First-principles data

| Compound | Space group | System | Functional | Remark | Result | experimental value |
|---|---|---|---|---|---|---|
| TaNbAu2 | Cmm2 | - | r²SCAN | - | heat of formation -0.1 eV/atom | - |
| Cd₃Cu₆Ga₂Mg | P3m1 | - | HSE06 | doubtful: it includes the strain energy of another functional's geometry | ΔH_mix relative to Mg₂Cu₃Ga (P63/mmc) and Cd₂Cu₃Ga (P63/mmc) -7.365 meV/atom | - |
| C₂Hf₄InZn | P-6m2 | - | HSE06 | - | DOS near E_F (about ±0.4 eV) 0.361 states/eV per atom | - |
| cubic aluminum nitride | F-43m | Ni replacing Al, substitution level 1/27 | BLYP+U | - | net magnetic moment of the simulation cell (spin only) 3.002 Bohr magnetons; maximum local spin moment 1.877 Bohr magnetons | - |
| Co₂Ni₄Pt₃ | C2/m | Mn replacing Pt (next to 3 Co, 7 Ni and 2 Pt), substitution level 1/12 | SevenNet-l3i5 (machine-learned potential) | - | energy of substitution 0.1 eV | - |
| cubic potassium tantalate | - | - | SCAN+rVV10 | - | cell volume per atom 13 A^3/atom | volume 12.69 Å³/atom (298 K, diffraction) |
| titanium(III) sulfide | P-31c | neutral Ti self-interstitial, Ti-rich environment, 40 atoms per supercell | r²SCAN | - | E_form -1.3 eV | - |
| FHK₂ | P4/mmm | Cs replacing K (next to 4 F and 2 H), substitution level 1/16 | r2SCAN+D3(BJ) | - | energy of substitution 0.3 eV | - |